First-principles data

- NbMo3Se6Te2 (space group Cm): r²SCAN+D3(BJ) unit-cell parameter a 27.46 angstrom, b-axis length 3.366 angstrom, c 5.873 angstrom, density ρ 6.944 g/cc, mean nearest-neighbor separation 2.570 angstrom, β (conventional cell) 102.1 degrees
- C5N4 (space group R3c), +3% (11-20) biaxial strain: rev-vdW-DF2 theoretical band-gap energy 5.71 eV
- Pd4Co3Sn2 intermetallic (space group C2/m): vdW-DF-cx density of electronic states g(E) within roughly 0.2 eV on either side of the Fermi level 1.080 states/eV per atom, spin polarisation in the vicinity of the Fermi level -61.94 %, highest spin moment of any atom 1.569 Bohr magnetons
- zinc tantalum niobium oxide (Zn4TaNbO9) (space group P3c1): WC (remark: doubtful: it includes the strain energy of another functional's geometry) E_form -2.27 eV/atom
- Pb2CdS2Se (space group C2): PET-MAD-S 1.6 (machine-learned potential) atomic volume 25.4 Å³/atom
- sodium bismuth sulfide (space group I41/amd), under uniaxial strain of +1% in the [110] direction, other dimensions fixed: HSE06@PBE theoretical direct band gap 1.270 eV; vs observed: NaBiS2 (alloy, Fm-3m): band gap = 1.4 eV (nanostructure, optical absorption)
- In4SiO8 (space group C2/m), at 8 GPa: PET-OMAD-S (machine-learned potential) atomic volume 11.9 Å³/atom
- Sr4PSbICl (space group P1): CAM-B3LYP (remark: doubtful: it includes the strain energy of another functional's geometry) configurational energy (P2/m ordering taken as zero) 84.70 meV atom⁻¹
- RhCo7 intermetallic (space group Fm-3m), +1.5% (001) biaxial strain: SOGGA density of electronic states g(E) within roughly 0.2 eV on either side of the Fermi level 1.242 states/eV per atom, spin polarisation in the vicinity of the Fermi level -62.07 %, highest spin moment of any atom 1.800 Bohr magnetons
- silver chromium thiophosphate (space group P2/c), under uniaxial strain of -2.4% in the [001] direction: rev-vdW-DF2 (remark: not the ground state) electron band mass 1.50 m_0
- Co3Pt4Cu5 intermetallic (space group P3m1), under uniaxial strain of +1.5% in the [11-20] direction: HISS net spin moment 0.53 μB per atom
- SnClI (space group Pnma): LDA electron band mass 0.43 m_0